Measurements on unstrained TiO2 (P42/mnm) find a volume of 10.40 Å³/atom (diffraction).
Q: What does Buckingham (force field) give for trigonal titania (TiO2) (P3221) (-2.4% isotropic strain within the (11-20) plane)?
A: The average volume per atom is 21.1 A^3/atom.

Task: estimate the LDA result for monoclinic ordered Sn0.5Si0.5O2 (P2) (external pressure of 3 GPa).
Answer: calculated minimum direct band gap 2.219 eV

When NbN (Fm-3m) is measured, the C44 is 117 GPa (295 K, neutron scattering), the Poisson's ratio is 0.26 (sound velocity) and the Debye temperature is 363 K (calorimetric, heat capacity). When NbN (hexagonal epsilon-NbN, P63/mmc) is measured, the longitudinal speed of sound is 8.77 km/s (ceramic, 300 K, ultrasonic interferometry) and the transverse speed of sound is 4.91 km/s (ceramic, 300 K, ultrasonic interferometry).
Q: What does revPBE give for rock-salt niobium mononitride?
A: The elastic constant C44 is 72.70 GPa, the isotropic Poisson ratio (VRH) is 0.322, the longitudinal acoustic velocity (polycrystalline average) is 7.511 km/s, the transverse elastic wave velocity in the polycrystal is 3.846 km/s and the θD^el is 578.4 K.

Task: estimate the LDA result for shandite-type Rh3Pb2S2 (ε_biax = +2% in the (0001) plane, all other strains zero).
Answer: N(E) within ~0.2 eV of EF 0.563 states/eV per atom, elastic strain energy 12.23 meV/atom and average in-plane stress (σxx + σyy)/2 (tensile > 0) 4.735 GPa

Q: What does GLLB-SC give for rhombohedral ScAl5N6 (R3) (+3% isotropic strain within the (11-20) plane)?
A: The electron effective mass is 0.33 mₑ.

Q: What does MACE-MPA-0 (machine-learned potential) give for tetragonal Pb2SnTiO6 (P4mm) (remark: without LO-TO splitting)?
A: The ω_max(Γ) is 740 1/cm.

Q: What does r2SCAN give for rhombohedral Ca4VO6 (R-3c)?
A: The largest local spin magnetic moment μ_spin is 0.920 Bohr magnetons.

Q: What does PET-OMAD-S (machine-learned potential) give for monoclinic InGa2Al2As5 (Cm) (uniaxial strain ε = +2% along [010])?
A: The average volume per atom is 24.0 A^3/atom.

Task: estimate the PBE+D3 result for hexagonal Zn3BiPAs2 (P-6m2) (remark: doubtful: it includes the strain energy of another functional's geometry).
Answer: heat of formation 0.16 eV/atom

Task: estimate the MACE-MPA-0 (machine-learned potential) result for cubic BaCaYAsO6 (F-43m) (remark: without LO-TO splitting).
Answer: ω_max(Γ) 740 1/cm

Task: estimate the PBEsol0 result for Li2TaNbO6 (R3) (at 8 GPa).
Answer: calculated energy gap 5.92 eV

Q: What does PBEsol give for trigonal VTaCN (P3m1)?
A: The heat of formation is -0.76 eV/atom.

Task: estimate the PBEsol result for Sr2PbRuO6 (P4/mmm) (remark: doubtful).
Answer: N(E) within ~0.2 eV of EF 0.313 states/eV per atom and largest local spin magnetic moment μ_spin 1.708 Bohr magnetons

Task: estimate the PET-OMat-S (machine-learned potential) result for potarite (PdHg) (P4/mmm) (remark: without LO-TO splitting).
Answer: ω_max(Γ) 148 1/cm

In the lab, unstrained CaF2 (Fm-3m) shows a band gap of 11.6 eV (band edge from absorption shoulder above the 11.2 eV exciton peak, VUV optical spectroscopy).
Q: What does HSE06@PBE give for CaF2 (Fm-3m) (+1% biaxial strain in the (111) plane)?
A: The calculated energy gap is 9.76 eV.

Task: estimate the vdW-DF-C09 result for tetragonal Sr2RuSnO6 (I4/m).
Answer: N(E) within ~0.2 eV of EF 0.486 states/eV per atom, spin polarization around the Fermi energy -98.37 % and largest local spin magnetic moment μ_spin 1.314 Bohr magnetons